TiMnCu4Ga2 (P4/mmm, no. 123) by GAM -> magnetization M 0.53 μB per atom
Lu2MnSe4 (I4_1/amd, no. 141), point defect Ti(Lu), substitution level 1/8 by r2SCAN -> total spin moment per cell 21 μ_B, largest single-site spin moment (m_max) 4.475 μ_B
ZrCuGeAs (P4/nmm, no. 129) by r2SCAN -> lattice constant a 3.712 Å, unit-cell parameter c 9.666 Å, density 7.538 g cm⁻³, mean distance to the closest neighbouring atom 2.607 Å, minimum atomic pair distance r_min 2.503 Å; vs measured: a = 3.716, c = 9.564 Å (single crystal, single-crystal X-ray diffraction)
Hf4Ir3RhAs4 (P-43m) by r2SCAN -> Debye temperature (elastic) 285.5 K
Y2ZrN3 (P-3m1, no. 164) by PET-OMat-S (machine-learned potential) (remark: without LO-TO splitting) -> maximum zone-center phonon frequency (no LO-TO splitting) 493 cm⁻¹
Na2ThAg2Se4 (C2/m, no. 12) by r2SCAN+SOC -> hole conductivity effective mass (directional harmonic mean) 0.600 m_e
HfAuN (100) surface (Pmmn, no. 59), film 9.2 angstroms in thickness by PBEsol -> surface energy γ 1.71 J/m²
HfZr2C3 (10-10) surface (P-3m1, no. 164), film 14.2 angstroms in thickness by r2SCAN+rVV10+SOC -> surface energy γ 4.23 J/m²